BaZrO3 (R-3c), Sb substituting for Zr, 1 in 6 / r2SCAN+rVV10 / calculated largest energy gap near the Fermi level: 2.959 eV / calculated energy gap between occupied and unoccupied states: 0.368 eV [experimental value: undoped BaZrO3 (perovskite, Pm-3m): band gap 5.0 eV (powder, optical spectroscopy)]
rhombohedral K₉Ba₉Sb₈Te (No. 160), far pair / optB88-vdW / calculated largest energy gap near the Fermi level: 0.536 eV / calculated energy gap between occupied and unoccupied states: 0.000 eV
γ-Mg₂SiO₄, Ir incorporated on the Si sublattice, 1 in 4 / HSE06 hybrid DFT (remark: doubtful) / calculated largest energy gap near the Fermi level: 1.879 eV [experimental value: undoped Mg2SiO4 (forsterite, Pnma): optical gap 7.5 eV (single crystal, onset of absorption, possibly excitonic, band gap may be higher, optical transmission)]
thortveitite-type In₂Si₂O₇, Nb incorporated on the In sublattice, 1 in 6 / r2SCAN meta-GGA / calculated largest energy gap near the Fermi level: 3.337 eV / calculated energy gap between occupied and unoccupied states: 0.000 eV